Computed values

Ga2O2Se (I4/mmm) / DFT-PBE / N(E) within ~0.2 eV of EF 0.201 states/eV per atom
stishovite (SiO2) (P42/mnm) / HSE06@PBE / calculated bandgap 8.0 eV; vs lab value: optical gap = 8.75 eV (single crystal, 290 K, optical absorption threshold)
O6Pb2RuTi (Pmm2), -1.6% biaxial strain in the (001) plane / DFT-PBE (remark: doubtful: the k-mesh, or the interpolation on it, may be too coarse) / N(E) within ~0.2 eV of EF 0.385 states/eV per atom / spin polarization P close to the Fermi level 9.62 %
NZr2 (P42/mnm) / PET-OMAD-S (machine-learned potential) / V/N 16 A^3/atom
gallium selenide (GaSe), 2D form / PET-MAD-S 1.6 (machine-learned potential) / lowest zone-center optical phonon frequency (negative if imaginary) 54.07 cm⁻¹
copper chromium disulfide (CuCrS2) (R3m), +2% biaxial strain in the (0001) plane, other dimensions held / DFT (LDA) / total magnetic moment per atom 0.8 μB per atom
B2 cesium auride, at 2 GPa / DFT-PBEsol / V/N 33 A^3/atom; vs lab value: CsAu (Pm-3m) at ambient pressure: volume = 38.71 Å³/atom (diffraction)
Ca2CdGeO5 (Pmm2), +3% shear strain between [100] and [001] / PET-OMAD-S (machine-learned potential) / ΔE vs. the undeformed cell 0.420 meV/atom / shear stress τ 0.210 GPa
Cd2MgSe4Zn (P3m1) / DFT-PBEsol / unit-cell parameter a 4.192 angstrom / cell parameter along the c axis 13.78 angstrom / ρ_calc 4.992 g/cc / average nearest-neighbor distance 2.541 angstrom
magnesium sulfide (MgS) (F-43m) / AM05 / relative energy (rocksalt phase = 0) 58.53 meV/atom
O6PbSrZr2 (P4/mmm) / SCAN (remark: doubtful: it includes the strain energy of another functional's geometry) / formation energy -3.2 eV per atom
Ba3P (P63/mcm), at 4 GPa / DFT (LDA) (remark: without LO-TO splitting) / highest optical phonon frequency at Γ 278 cm⁻¹
CuLaO6Ti2 (P4/mmm) / DFT-PBE / formation energy -2.6 eV per atom
AlGa2N3 (P3m1), +1.5% uniaxial strain along [11-20] / PW91 / me* 0.19 m_e
MoWAl (I4mm) / optB88-vdW / N(E) within ~0.2 eV of EF 0.786 states/eV per atom / mean Fermi velocity ⟨vF⟩ 3.479 10⁵ m/s
AlAs3Ga2 (P3m1) / DFT-PBEsol / V/N 23 A^3/atom